Simulation summary

At the DFT (PBE) level, PbFCl-type CaFCl shows a total (electronic + ionic) dielectric constant of 12.3. According to DFT (PBEsol), cubic zirconium carbide (ZrC) [F-43m, #216] (same cell size and shape as SnC) has a bulk modulus of 157 GPa. Experimentally, unstrained ZrC (rock salt, Fm-3m) has a bulk modulus of 223 GPa (single crystal, from measured single-crystal elastic constants). At the r2SCAN meta-GGA level, η-AuSn4 [Ccce] (+1% biaxial strain in the (001) plane) shows an average volume per atom of 25.8 Å^3/atom. Experiment gives unstrained AuSn4 (Aea2) a volume of 24.84 Å³/atom (diffraction). According to GW (G0W0 from PBE), titanium dioxide (anatase) has a calculated electronic band gap of 3.52 eV. Experimentally, TiO2 (I41/amd) has a band gap of 3.2 eV (anatase, bulk value). At the PBE+D3(BJ) level, hexagonal WSbBr [P-6m2, #187] shows an E_form of 0.29 eV atom⁻¹. At the RPBE level, β-silicon nitride shows a hole effective mass m_h* harmonically averaged over directions of 1.051 m₀. At the DFT (PBEsol) level, WSe3 [P6/mmm] shows a density ρ of 5.494 g/cm^3, an average nearest-neighbour interatomic distance of 2.451 Å, a length of lattice vector a of 9.498 Å, a lattice parameter c of 4.883 Å and an average Se-site bond length (2 nearest neighbors) of 2.454 Å. According to LAK, Li4NiHg2Sn [R3m] has a calculated electronic band gap of 0.00 eV.